Simulation summary

- tungstenite (WS2) in P6_3/mmc, No. 194, carriers: holes: a calculation of masses (PBEsol's bands fitted to HSE06's, with spin-orbit coupling) average hole effective mass (HSE06) 0.62 mₑ, smallest principal hole effective mass (HSE06) 0.59 mₑ, HSE06-calculated hole mass m_h along the highest-mass direction 0.71 mₑ, hole density-of-states effective mass (HSE06) 0.62 mₑ, assured m*_DOS,h (HSE06) 0.62 mₑ, p-type Fermi surface complexity factor calculated with the HSE06 hybrid functional 1 [experimental value: WS2 (single layer, P63/mmc): hole mass = 0.39 m_e (monolayer, film, 300 K, parabolic fit of ARPES bands)]